Rb₂KI₃ (P-3m1); r2SCAN; harmonic mean of the directional hole effective masses: 1.187 m_0
AlNbO₄ (Cmmm); DD-r2SCANH; computed Eg: 3.6 eV
InAl₂NAs₂ (P3m1), (0001) plane strained biaxially by +3%; PBEsol; volume per atom: 21 Å3/atom
rock salt HgSe (Fm-3m); HSE03; density of electronic states g(E) within roughly 0.4 eV on either side of the Fermi level: 0.429 states/eV per atom; highest Gamma-point phonon wavenumber of the calculated cell: 152.8 1/cm
ordered Ta₀.₅Nb₀.₅Pd (P4/mmm); HSE06; computed Eg: 0.0 eV
Cd₃HgS₂Te₂ (P3m1), under uniaxial strain of -1% in the [0001] direction; MACE-MPA-0 (machine-learned potential); energy difference ΔE with respect to the unstrained lattice: 0.482 meV atom⁻¹; stress along the uniaxial loading direction (positive for tension): -0.486 GPa
InAlO₃ (R3c); r2SCAN; lowest zone-center optical phonon frequency (negative if imaginary): 150.9 1/cm; κl,avg (300 K): 12.65 W m-1 K-1; κL (⊥ c, 300 K): 12.43 W m-1 K-1; κph ∥ c at 300 K: 13.08 W m-1 K-1; orientation-averaged phonon thermal conductivity at 300 K for isotopically pure material: 12.66 W m-1 K-1
PtAg (P-6m2); vdW-DF3-opt1; formation energy: 0.0 eV atom⁻¹
MgPt₂In (Cmcm); LDA; formation energy: -0.7 eV atom⁻¹
LaIrZn (P-6m2); HSE06; density of electronic states g(E) within roughly 0.2 eV on either side of the Fermi level: 0.398 states/eV per atom; average band velocity magnitude at EF: 5.011 10⁵ m/s
BaAu3In (I4mm); PET-MAD-S 1.6 (machine-learned potential); formation energy: -0.6 eV atom⁻¹
Ca₃Ag₂Zn (Cmmm); PBEsol (remark: without LO-TO splitting); highest optical phonon frequency at Γ: 183 1/cm
TaW₂CN₂ (Cm); SevenNet-0 (machine-learned potential); bulk modulus B: 331 GPa
InAl5AsSb5 (P3m1), +3% biaxial strain in the (11-20) plane; HSE06; lowest zone-center optical phonon frequency (negative if imaginary): 33.12 1/cm
Pt4Ge4TeS3 (R3); PBEsol; formation energy: -0.6 eV atom⁻¹
In₂AlP₃ (P-3m1), under biaxial strain of -3% in the (0001) plane, other dimensions fixed; r2SCAN; average nearest-neighbor distance ⟨dNN⟩: 2.590 angstrom; minimum first-shell distance around Al: 2.513 angstrom; first-shell Al bond distance (max.): 2.513 angstrom
KAgZrF₆ (P312); LDA; computed Eg: 3.1 eV
NbAu₂ (I4/mmm); OFR2; volume per atom: 17 Å3/atom; vs measured: NbAu2 (P6/mmm): volume 16.69 Å³/atom (diffraction)
CuNi₄Zn₅ (P4/mmm); HSE06; density of electronic states g(E) within roughly 0.2 eV on either side of the Fermi level: 0.239 states/eV per atom
Na2SrPbCl6 (R3), +1.12% shear strain between [11-20] and [1-100]; PET-OMat-S (machine-learned potential); energy difference ΔE with respect to the unstrained lattice: 0.107 meV atom⁻¹; τ: 0.097 GPa
BaZnAuGa₂ (Imm2); PBEsol (remark: without LO-TO splitting); highest optical phonon frequency at Γ: 175 1/cm
AgInC₄N₄ (P-43m); PBEsol (remark: doubtful); harmonic mean of the directional hole effective masses: 7.300 m_0
TaNb₂Au₆ (R-3m), at 4 GPa; PBEsol; volume per atom: 17 Å3/atom
HfTi₃CN (Amm2); PBEsol; density of electronic states g(E) within roughly 0.2 eV on either side of the Fermi level: 0.562 states/eV per atom; Hill-averaged shear modulus GH: 121.5 GPa; aggregate Young's modulus Y (VRH): 304.1 GPa; Poisson's ratio (Hill): 0.251; speed of sound (longitudinal, polycrystalline): 7.077 km/s; speed of sound (shear waves, polycrystal): 4.080 km/s